monoclinic CsCdInS3 (C2/c, No. 15) / r2SCAN+rVV10 / cell volume per atom: 29.3 Å³ per atom
monoclinic Y2Zr4O11 (Cm, No. 8) / DFT (r2SCAN) / cell volume per atom: 12.2 Å³ per atom
rhombohedral Mg20Ti7O26 (R3m, No. 160) / DFT (r2SCAN) / cell volume per atom: 9.6 Å³ per atom
tetragonal BiCu16Zn7AlGe7S32 (P-42m, No. 111) / B3LYP / cell volume per atom: 20.2 Å³ per atom
monoclinic Cs23AlTh12Se36 (Cm, No. 8) / HSEsol / cell volume per atom: 36.8 Å³ per atom
LiMoO2 (Cmc21) / r2SCAN+U / cell volume per atom: 11.1 Å³ per atom
Ra2BaLaPd4 (P21/m) / DFT (r2SCAN) / cell volume per atom: 30.6 Å³ per atom
CsK3Li4Ba2Ni2As4S4 (Pmmn) / r2SCANh / cell volume per atom: 23.8 Å³ per atom
Ca2Y2Se5 (P-3m1) / r2SCAN+rVV10 / cell volume per atom: 27.2 Å³ per atom
BaLa11 (P-3m1) / DFT (PBEsol) / cell volume per atom: 35.0 Å³ per atom
GaCr(BO3)2 (R-3) / DFT (r2SCAN) / cell volume per atom: 8.6 Å³ per atom
Ni6V2O9 (P-31c) / PBE0 / cell volume per atom: 9.6 Å³ per atom
triclinic Ag15BiAl16Te8S24 (P1, No. 1) / r2SCANh / cell volume per atom: 23.6 Å³ per atom
monoclinic RbNiO2 (C2/m, No. 12) / r2SCAN+U / cell volume per atom: 19.4 Å³ per atom
1T-GeTe2 (P-3m1) / r2SCAN+D4 / cell volume per atom: 28.6 Å³ per atom
trigonal ZrCu2P2 (P-3m1, No. 164) / DFT (r2SCAN) / cell volume per atom: 15.4 Å³ per atom
orthorhombic TiFeSb (Pnma, No. 62) / DFT (r2SCAN) / cell volume per atom: 17.1 Å³ per atom
tetragonal Sr2NiPdB2N2 (P-4m2, No. 115) / DFT (PBEsol) / cell volume per atom: 13.6 Å³ per atom
triclinic TlCd2InO2(OH)4F2 (P1, No. 1) / HSE06+D3 / cell volume per atom: 10.9 Å³ per atom
trigonal Na2ThN2 (P-3m1, No. 164) / r2SCAN+rVV10 / cell volume per atom: 15.6 Å³ per atom
LaBiSe3 (P21/m) / r2SCAN+D4 / cell volume per atom: 26.8 Å³ per atom
tetragonal PbBi2O4 (I4/mmm, No. 139) / r2SCAN+rVV10 / cell volume per atom: 17.8 Å³ per atom
trigonal TlCa3InTe4 (P-3m1, No. 164) / DFT (r2SCAN) / cell volume per atom: 33.4 Å³ per atom
Kurrol's salt (sodium metaphosphate) (P21/c, No. 14) / DFT (r2SCAN) / cell volume per atom: 12.8 Å³ per atom [experiment: volume = 13.00 Å³/atom (diffraction)]
tetragonal Li2Mg2Sb2H (P-42m, No. 111), spin polarization neglected / r2SCAN+rVV10 / cell volume per atom: 21.0 Å³ per atom
monoclinic NaLi4CuCo3Si3O12 (Pc, No. 7) / r2SCAN+U / cell volume per atom: 10.7 Å³ per atom
triclinic BaMg3Ga2Ge2O10Cl2 (P-1, No. 2) / hybrid DFT (HSE06) / cell volume per atom: 14.0 Å³ per atom
orthorhombic ZrIr2Zn (Cmcm, No. 63) / DFT (r2SCAN) / cell volume per atom: 15.6 Å³ per atom
chalcopyrite zinc germanium arsenide / r2SCAN+rVV10 / cell volume per atom: 22.3 Å³ per atom [experiment: volume = 22.40 Å³/atom (diffraction)]
hexagonal Hf2W2AlC3 (P63/mmc, No. 194) / DFT (r2SCAN) / cell volume per atom: 12.8 Å³ per atom
monoclinic Sr2BiAlO6 (P21/c, No. 14) / DFT (r2SCAN) / cell volume per atom: 12.5 Å³ per atom
Cu6TiSi2S9 (Imm2) / DFT (r2SCAN) / cell volume per atom: 17.8 Å³ per atom